We ran DFT (PBE) on olivine Tm$_{2}$ZnS$_{4}$ and found that its volume is 23 Å³ per atom. Experimentally, it has a volume of 23.21 Å³/atom (diffraction).
We ran r2SCANh on lacunar spinel GaV$_{4}$Se$_{8}$ (space group #216) and found that its volume is 21 Å³ per atom. Experiment gives GaV4Se8 (F-43m) a volume of 20.02 Å³/atom (diffraction).
When γ-copper(I) iodide is calculated with PBEsol, at 300 K with vibrations, on the crystal relaxed again in that, the volume is 27 Å³ per atom. Measurements on it find a volume of 29.08 Å³/atom (diffraction).
When erbium orthovanadate (ErVO$_{4}$) (space group #141) is calculated with BEEF-vdW, the volume is 13 Å³ per atom. Experimentally, it has a volume of 13.17 Å³/atom (diffraction).
When Ag$_{2}$Nb(S$_{2}$)(P$_{2}$S$_{6}$) (space group #62) is calculated with DFT (r2SCAN), the volume is 22 Å³ per atom. When it is measured, the volume is 20.92 Å³/atom (diffraction).
We ran DFT (r2SCAN) on defect chalcopyrite HgGa2Se4 (space group I-4) and found that its volume is 26 Å³ per atom.
We ran MACE-MPA-0 (a learned potential that was trained on PBE), at its own relaxed structure and not DFT's on B2 nickel monoaluminide (space group #221) and found that its volume is 12 Å³ per atom. Measurements on NiAl (Pm-3m) find a volume of 11.96 Å³/atom (diffraction).
We ran AFQMC on rock salt sodium chloride (using the r²SCAN-relaxed structure) (remark: in a supercell of 8 atoms, carried to the infinite crystal by the RPA) and found that its volume is 22 Å³ per atom. As measured, NaCl (Fm-3m) has a volume of 22.43 Å³/atom (diffraction).